First-principles data

optB88-vdW gives a sheet of Ge2PBr (-2% biaxial strain in its plane) a calculated band gap of 1.0 eV. LDA gives NaMgBO3 (C2/c) (remark: doubtful: it includes the strain energy of another functional's geometry) an energy of formation of -2.7 eV/atom. optB88-vdW predicts that lead(IV) fluoride (PbF₄) (#139) (at 2 GPa) has a mean electron mass of 0.54 m_e. MACE-MPA-0+D3(BJ) (machine-learned potential) predicts that Na2MgSn (P63/mmc) (remark: without LO-TO splitting) has a top optical phonon of 233 cm-1. r²SCAN gives LuGe₂ (#65) (-2% biaxial strain in the (100) plane) a volume of 19 Å³/atom. GGA-PBEsol predicts that AlGaInN₃ (#44) (+1.2% biaxial strain in the (001) plane) has a hole mass (harmonic mean over directions) of 0.366 m_e, an energy relative to the unstrained cell of 2.176 meV/atom and a mean in-plane stress, positive in tension of 2.411 GPa. GGA-PBE predicts that HgLa₄SrSe₈ (#82) has a density of 6.384 g/cm³, a mean distance to the nearest neighbour of 2.984 Å, a lattice constant a of 9.071 Å, a lattice constant c of 9.329 Å and a mean distance from the Sr site to its 8 nearest neighbours of 3.193 Å. GGA-PBE predicts that IrCo2 (P3m1) (+1% uniaxial strain along [1-100]) has a net moment of 0.0 μB/atom. HSE03 predicts that vacancy-ordered double perovskite cesium chlorostannate (#225) has a calculated smallest direct gap of 3.711 eV. Experimentally, it has an optical gap of 4.66 eV (diffuse reflectance). GGA-PBEsol predicts that manganous sulfide (MnS) (#166) has a lattice constant a of 3.572 Å, a lattice constant c of 8.651 Å, a density of 4.532 g/cm³ and a mean distance to the nearest neighbour of 2.517 Å. In the lab, MnS (Fm-3m) shows a density of 4 g/cm³ (green form). PET-MAD-S 1.6 (machine-learned potential) gives ZrSiC2 (R3m) (remark: without LO-TO splitting) a top optical phonon of 780 cm-1. r²SCAN predicts that RuTiSr₂O₆ (#123) (at 2 GPa) has a density of states within about 0.2 eV of the Fermi level of 0.126 states/eV per atom. GGA-PBE gives TiRuS₄ (#65) (at 10 GPa) a density of states within about 0.2 eV of the Fermi level of 0.601 states/eV per atom. PET-MAD-S 1.6+D3(BJ) (machine-learned potential) gives InLiF₄ (#166) a shear modulus (Hill average) of 24.76 GPa, a Young's modulus (Hill average) of 66.76 GPa, an elastic constant C11 of 143.3 GPa, an elastic constant C12 of 70.36 GPa, an elastic constant C13 of 47.64 GPa and an elastic constant C33 of 80.77 GPa. r²SCAN gives CuRbH₂O₂ (#5) (remark: doubtful) a hole mass (harmonic mean over directions) of 6.233 m_e. GGA-PBE predicts that LiPt₇ (#225) has a density of states within about 0.2 eV of the Fermi level of 1.159 states/eV per atom. GGA-PBEsol gives AlGaCu₂O₄ (#164) (+1% biaxial strain in the (0001) plane) a volume of 11 Å³/atom. GGA-PBEsol gives zinc metasilicate (ZnSiO₃) (#57) a mean electron mass of 0.46 m_e. optB88-vdW predicts that CrS2 (P-3m1) has a lowest optical phonon at the zone centre (negative if imaginary) of 185.7 cm⁻¹. r²SCAN gives Ti3MoN2 (C222) (remark: doubtful: it includes the strain energy of another functional's geometry) an energy relative to the Imm2 order of 7.219 meV/atom. r²SCAN predicts that HfSiC₂ (#160) has a calculated band gap of 1.6 eV. SevenNet-l3i5 (machine-learned potential) predicts that GaY₂N₃ (#156) has a shear modulus (Hill average) of 19.05 GPa, a Young's modulus (Hill average) of 54.11 GPa, an elastic constant C11 of 158.6 GPa, an elastic constant C12 of 86.52 GPa, an elastic constant C13 of 113.6 GPa and an elastic constant C33 of 110.6 GPa. GGA-PBEsol predicts that half-Heusler SnAuY (remark: doubtful: the gap is so narrow that the bands may be crossed or inverted) has a calculated band gap of 0.1 eV. PET-MAD-S 1.6 (machine-learned potential) predicts that GaMg₂K (#216) has a longitudinal speed of sound in a polycrystal of 3.386 km/s, a transverse speed of sound in a polycrystal of 1.229 km/s and an elastic Debye temperature of 140.3 K.